Computed values

PBEsol predicts that tetragonal GaAl2 (space group I4/mmm, No. 139) (under 2.5 GPa pressure) has a lowest zone-center optical phonon frequency (negative if imaginary) of 95.49 cm-1.
LDA gives tetragonal ordered KBr0.5I0.5 (space group P4/mmm, No. 123) (+6.75% [100]/[001] shear strain) a strain energy E_s of 3.095 meV per atom and a shear stress τ of 0.467 GPa.
PBE gives monoclinic SnPbGe2Si16 (space group Pm, No. 6) (+1.5% biaxial strain parallel to (001)) a unit-cell edge length a of 6.933 Å, a lattice parameter b of 4.063 Å, a unit-cell edge length c of 16.32 Å, a density of 3.357 g cm⁻³, a nearest-neighbor distance averaged over all atoms of 2.401 Å and a shortest Ge nearest-neighbour distance of 2.430 Å.
PBE predicts that monoclinic PtNiGeSi (space group Pm, No. 6) (+2% (010) biaxial strain, out-of-plane dimension fixed) has a DOS within ~0.2 eV of E_F of 0.383 states/eV per atom, a strain energy E_s of 11.52 meV per atom and a mean biaxial stress (tension positive) of 6.045 GPa.
r2SCAN gives tetragonal NaGa4 (space group I4/mmm, No. 139) (-1.2% biaxial strain parallel to (001)) a DOS within ~0.2 eV of E_F of 0.176 states/eV per atom, a strain energy E_s of 2.245 meV per atom and a mean biaxial stress (tension positive) of -1.431 GPa.
PBEsol gives tetragonal Pb2BiTaO6 (space group P4/mmm, No. 123) a density of 9.959 g cm⁻³, a nearest-neighbor distance averaged over all atoms of 2.220 Å, a unit-cell edge length a of 4.215 Å, a unit-cell edge length c of 8.451 Å and a mean Ta-site bond distance (CN = 2) of 1.917 Å.
PET-OMAD-S (machine-learned potential) predicts that rhombohedral CSi9 (space group R3m, No. 160) has an enthalpy of formation of 0.17 eV per atom.
PET-MAD-S 1.6 (machine-learned potential) predicts that SnPbSi (space group P3m1) (remark: doubtful: it relaxed to a cell whose proportions differ from the given one's by over 8%; without LO-TO splitting) has a top zone-centre optical mode of 434 cm-1.
PBEsol predicts that cubic Sc2O3 (space group Ia-3, No. 206) (remark: doubtful) has a hole effective mass m_h* harmonically averaged over directions of 1.613 m_0.
In experiments on Hf0.5Ti0.5O2 (orthorhombic, Pbcn), the optical gap is 3.42 eV (film, annealed, indirect allowed transition, XPS Hf:Ti 0.38:0.62, optical absorption). LAK gives monoclinic ordered Hf0.5Ti0.5O2 (space group Pc, No. 7) (uniaxial strain ∥ [001]: +1.5%) a calculated electronic band gap of 3.75 eV.
PBEsol gives hexagonal LaPd5 (space group P6/mmm, No. 191) (-1.5% biaxial strain parallel to (0001)) a DOS within ~0.2 eV of E_F of 0.783 states/eV per atom.
In experiments on Cu2CdSnSe4 (stannite, I-42m) at ambient pressure, the density is 5.77 g/cm³ (298 K). In experiments on Cu2CdSnSe4 (tetragonal, I-42m) at ambient pressure, a = 5.834 Å. r2SCAN gives stannite Cu2CdSnSe4 (space group I-42m) (at 2 GPa) a unit-cell edge length a of 5.799 Å, a unit-cell edge length c of 11.34 Å, a density of 5.870 g cm⁻³, a nearest-neighbor distance averaged over all atoms of 2.446 Å, a shortest Se nearest-neighbour distance of 2.395 Å and a longest center-to-vertex distance in the Se coordination polyhedron of 2.637 Å.
PBEsol gives orthorhombic Th3Cd5 (space group Cmcm, No. 63) (remark: without LO-TO splitting) a top zone-centre optical mode of 146 cm-1.
HSE06@PBE gives cubic ordered Ge0.5Sn2.5N4 (space group F-43m, No. 216) a calculated electronic band gap of 1.46 eV.
PBE predicts that rhombohedral ordered GaP0.6As0.4 (space group R3m, No. 160) (-1.5% biaxial strain parallel to (0001)) has a unit-cell edge length a of 3.901 Å, a unit-cell edge length c of 48.82 Å, a density of 4.579 g cm⁻³, a nearest-neighbor distance averaged over all atoms of 2.396 Å, a shortest Ga nearest-neighbour distance of 2.380 Å and a longest center-to-vertex distance in the Ga coordination polyhedron of 2.480 Å.
PBEsol predicts that full-Heusler TaFe2Al has a mean atomic volume of 12.5 Å^3/atom.
GW (G0W0 from PBE) predicts that rhombohedral ordered RuGe0.25Si0.75 (space group R3, No. 146) (uniaxial strain ∥ [0001]: -0.75%) (remark: doubtful: the step to a band edge, which was taken from another method's bands, may not hold here) has a calculated electronic band gap of 0.29 eV.
r2SCAN gives monoclinic SrCa3CrO6 (space group C2/c, No. 15) a calculated band gap on the k-point mesh, which may exceed the true gap (0 if below 0.1 eV) of 0.44 eV.
PBEsol predicts that a 2D form of HfPtSe3Te (isotropic in-plane strain of +1.6%) (remark: doubtful) has an ionization potential (IP) of 4.65 eV.
PBEsol gives Al4P3As (space group I-42m) (+1% biaxial strain in the (001) plane) (remark: doubtful) a direction-averaged optical dielectric constant of 8.649 and a directionally averaged long-wavelength refractive index of 2.941.
PBEsol predicts that zinc-blende CdS (space group F-43m) (+3% uniaxial strain along [001]) has a lowest zone-center optical phonon frequency (negative if imaginary) of 229.3 cm-1.
Stillinger-Weber (force field) predicts that trigonal Cd4SSe2Te (space group P3m1, No. 156) (remark: without LO-TO splitting) has a top zone-centre optical mode of 352 cm-1.
MACE-MPA-0 (machine-learned potential) predicts that monoclinic Y2C2N4O (space group C2/c, No. 15) has a lowest zone-center optical phonon frequency (negative if imaginary) of 96.34 cm-1.
GW (G0W0 from PBE) predicts that trigonal ScGe2SbTe5 (space group P3m1, No. 156) (+2.4% biaxial strain parallel to (0001)) has a calculated electronic band gap of 0.52 eV.
PBE+D3 gives monoclinic GaB5N4P2 (space group Cm, No. 8) (remark: doubtful: it includes the strain energy of another functional's geometry) an enthalpy of formation of -0.36 eV per atom.
PBEsol gives tetragonal La4MnFe3Si4 (space group P-4m2, No. 115) (+4.5% (110) biaxial strain, out-of-plane dimension fixed) a nearest-neighbor distance averaged over all atoms of 2.570 Å, a shortest Fe nearest-neighbour distance of 2.344 Å and a longest center-to-vertex distance in the Fe coordination polyhedron of 2.352 Å.
PBEsol predicts that Pb3Si3N8 (space group P-6) has a mean atomic volume of 13.7 Å^3/atom.
Stillinger-Weber (force field) predicts that trigonal HgZnSSe (space group P3m1, No. 156) has a bulk elastic modulus of 69 GPa.
PBEsol gives alpha-Ti ([0001] axis strained by +2.25%, remaining dimensions unchanged) a DOS within ~0.2 eV of E_F of 1.097 states/eV per atom, an average Fermi velocity of 2.684 10⁵ m/s, a strain energy E_s of 4.990 meV per atom and a σ_uniaxial (tensile > 0) of 4.287 GPa.
HSE06@PBE predicts that RbAu (space group Pm-3m) (+1.5% biaxial strain in the (001) plane) has a calculated minimum direct energy gap of 2.068 eV.
As measured, unstrained BiB3O6 (C2) has a band gap of 4.55 eV (single crystal). HSE06 predicts that α-BiB3O6 (+2.25% (100) biaxial strain, out-of-plane dimension fixed) has a calculated electronic band gap of 5.23 eV.
PBE predicts that monoclinic SnGe4Si7 (space group Cm, No. 8) ([010] axis strained by +2.25%, remaining dimensions unchanged) has a calculated electronic band gap of 0.28 eV.